Computed values

formula; space group; case; functional; remark; result; lab value
ReTaS₄; P-6m2, no. 187; -; LDA; doubtful: it includes the strain energy of another functional's geometry; E_f -0.9 eV atom⁻¹; -
Ga₈Se₅S₃; P3m1, no. 156; -; r²SCAN+D3(BJ); -; m_e* 0.23 mₑ; -
Cd₈Se₃Te₅; Pm, no. 6; Pm ordering, 33% unlike pairs; HSE06; -; theoretical lowest direct bandgap 1.113 eV; -
K₂Be₂AsBi; P-6m2, no. 187; -; PBEsol; doubtful: the gap is so narrow that the bands may be inverted; direction-averaged hole mass m_h (harmonic mean) 0.183 mₑ; -
chalcopyrite InCuS₂; -; -; r²SCAN+D3(BJ); -; theoretical lowest direct bandgap 0.387 eV; band gap = 1.5 eV (chalcopyrite, 298 K)
CdHg₂Te₃; Imm2, no. 44; -; PET-OMat-S (machine-learned potential); -; atomic volume 37 Å^3/atom; -
Co₂CS; Pmn2₁, no. 31; keeping the Co₂CSe lattice; revPBE; -; electronic DOS in a window of about ±0.2 eV centered on the Fermi energy 0.794 states/eV per atom; -
ZrO2; P42/nmc; +2% biaxial strain in the (001) plane; PBE; -; atomic volume 12 Å^3/atom; unstrained ZrO2 (P42/nmc): volume = 11.13 Å³/atom (diffraction)
CdMgTe₂; I-42d, no. 122; -; PBEsol; -; ε_s 9; -
BaSrHf2O6; P4/mmm; +1.5% biaxial strain in the (001) plane; PET-MAD-S 1.6+D3(BJ) (machine-learned potential); -; "strain energy E_s 7.453 meV per atom; avg. in-plane stress (+ = tension) 5.468 GPa"; -
AlInAs2; P-3m1; at 2 GPa; optB88-vdW; -; theoretical band gap 0.0 eV; -
BiRbK₂F₆; Fm-3m, no. 225; -; LDA; -; atomic volume 21 Å^3/atom; -
SnBaF₆; R-3, no. 148; +1.5% isotropic strain within the (0001) plane; HSE06@PBE; -; theoretical band gap 7.7 eV; -
SnSi₂; I4/mmm, no. 139; -; PBEsol; doubtful: it includes the strain energy of another functional's geometry; E_f 0.3 eV atom⁻¹; -
La₆MgSi; P4/mmm, no. 123; -; PET-OMAD-S (machine-learned potential); -; c44 15.60 GPa; -
SnZrPb₂O₆; Cm, no. 8; -; HSE06@PBE; -; theoretical band gap 3.7 eV; -
Mo; -; -; LAK; -; atomic volume 16 Å^3/atom; volume = 15.57 Å³/atom (diffraction)
argutite (GeO₂); -; +2.4% isotropic strain within the (001) plane; MACE-MPA-0 (machine-learned potential); without LO-TO splitting; highest-frequency Γ mode without LO–TO splitting 741 cm-1; unstrained GeO2 (rutile, P42/mnm): highest zone-centre phonon = 870 cm⁻¹ (single crystal, B2g, Raman)
alpha-LiIO₃; -; under uniaxial strain of +1% in the [0001] direction; PBEsol; without LO-TO splitting; highest-frequency Γ mode without LO–TO splitting 778 cm-1; unstrained LiIO3 (P63): highest zone-centre phonon = 848 cm⁻¹ (single crystal, E1 polar mode, Raman)
hexagonal Pd₂Si; -; -3% isotropic strain within the (0001) plane; PBEsol; -; electronic DOS in a window of about ±0.2 eV centered on the Fermi energy 0.221 states/eV per atom; -
Zr₄SSe₆Te; P3m1, no. 156; -; LDA; -; electronic DOS in a window of about ±0.4 eV centered on the Fermi energy 0.181 states/eV per atom; -
ZrNbSrBaO₆; Pmmm, no. 47; -; SevenNet-0 (machine-learned potential); -; atomic volume 15 Å^3/atom; -
W₃Co; Fm-3m, no. 225; -; LDA; -; E_f 0.2 eV atom⁻¹; -
SnZnF₆; Pm, no. 6; +1% isotropic strain within the (100) plane; PBE+D3(BJ); -; "strain energy E_s 0.731 meV per atom; avg. in-plane stress (+ = tension) 0.847 GPa"; -